1. orthorhombic Cu2S2Se2SnZn in Fmm2, no. 42: derived from r2SCAN and from the RPA on formation and cohesion (on r2SCAN's orbitals) shift in formation energy E_f on going from DFT to RPA -0.035 eV per atom
2. orthorhombic AgAlCdTe3 in C2221, no. 20: the RPA on the volume (on r2SCAN's orbitals) equilibrium volume V0 within the random phase approximation (RPA) 31.76 Å³ per atom
3. claudetite (As2O3) in P21/c: r2SCAN+rVV10 shear modulus G 16 GPa, Young's modulus E 38 GPa; vs lab value: As2O3 (amorphous): shear modulus = 4.5 GPa, Young's modulus = 11.9 GPa
4. monoclinic HfO6Ti2 in C2/m, no. 12: r2SCAN+U magnetic moment per atom 0.00 μB per atom
5. hexagonal LiPSr (11-20) in P63/mmc, no. 194: r²SCAN specific surface energy 0.78 J/m²
6. rhombohedral As2O8Sr3 in R-3m, no. 166: AFQMC on cohesion (with the RPA's size correction) atomisation energy per atom calculated with AFQMC 5.13 eV per atom, correlation share of E_coh 41 %
7. monoclinic Al2CaO4 (0 1 0) in P21/m, no. 11: r2SCAN+rVV10 IP 5.63 eV
8. orthorhombic Ni2PPd in Cmcm, no. 63: r²SCAN B0 201 GPa
9. tetragonal LiMnO2 in I41/amd: r²SCAN max. atomic moment 3.20 μ_B, μ0M 0.00 T, energy of the lowest non-ferromagnetic order relative to the ferromagnetic state -84 meV per magnetic atom; vs lab value: LiMnO2 (Pmmn): ordered moment = 3.69 μB (for Mn, at 11 K, by neutron diffraction, on a powder)
10. sodalite-type Al6O12SSr4: r²SCAN shear modulus G 33 GPa, Young's modulus E 87 GPa
11. orthorhombic Ba2S4Si in Pnma, no. 62: r²SCAN B0 38 GPa
12. monoclinic AsBr5Ca4 in C2/m, no. 12: diffusion Monte Carlo on cohesion (with LDA's fixed nodes) DMC atomization energy per atom 3.90 eV per atom
13. HfPdAs in P-62m, (10-12) surface: r²SCAN specific surface energy 1.09 J/m²
14. SrSn3Te4 in R-3m: r2SCAN+rVV10 ρ 5.95 g/cm³, energy relative to competing phases 38 meV/atom, cohesive energy of the solid 3.48 eV per atom
15. monoclinic Ba3MoO6 (0 0 1) in P21/c, no. 14: r²SCAN specific surface energy 0.62 J/m²
16. half-Heusler MgCuSb in F-43m: r²SCAN negative of the reaction energy (−ΔEr) with solid S 2.34 eV per S atom, first-step mass gain due to S uptake 15.3 %
17. monoclinic CuNa4O3 in Cc, no. 9: spin-polarised G0W0 from HSE06 height of the lowest empty d state above the conduction band bottom from one-shot GW on top of HSE06 0.55 eV
18. trigonal CsO8P2Ta in P-3m1, no. 164: G0W0 with spin-orbit coupling calculated bandgap 6.23 eV
19. tetragonal AsLiMg in P4/nmm, no. 129: r2SCAN+rVV10 magnetic moment per atom 0.00 μB per atom
20. tetragonal Fe4Pt (1 0 3) in I4/mmm, no. 139: r²SCAN electron work function 4.36 eV
21. rhombohedral Co2S3Sn3 in R-3, no. 148: r²SCAN volume 18.8 Å³ per atom
22. orthorhombic NbSiTi2 (0 2 1) in Cmcm, no. 63: r²SCAN specific surface energy 2.43 J/m²
23. monoclinic Se6Sn5 (1 3 1) in C2/m, no. 12: r2SCAN+rVV10 electron work function 4.70 eV
24. tetragonal FeGa2Mn in P4/mmm, no. 123: r²SCAN volume 13.4 Å³ per atom
25. trigonal Cl6VZr in P-31m, no. 162: r2SCAN+D4 max. atomic moment 2.31 μ_B, μ0M 0.00 T, energy of the lowest non-ferromagnetic order relative to the ferromagnetic state -35 meV per magnetic atom
26. C15 Co2Ti in Fd-3m, no. 227: r²SCAN volume 12.5 Å³ per atom; vs lab value: volume = 12.55 Å³/atom (diffraction)
27. monoclinic Bi5In2O12 in C2/m, no. 12: r2SCAN+rVV10 calculated bandgap 0.00 eV
28. hexagonal CoRu3 in P-6m2, no. 187: r²SCAN ρ 11.62 g/cm³, energy relative to competing phases 108 meV/atom, cohesive energy of the solid 5.80 eV per atom, electronic density of states at the Fermi level N(EF) 0.81 per eV per atom
29. BaGa2SiS6 in P1, (100) surface: r²SCAN (remark: may be polar) specific surface energy 0.55 J/m²
30. half-Heusler NiSbTi (1 1 1): r²SCAN specific surface energy 1.17 J/m²
31. cubic Rb2Se: r²SCAN magnetic moment per atom 0.00 μB per atom
32. PbLa2Br2 in P-3m1: r2SCAN+rVV10 calculated bandgap 0.43 eV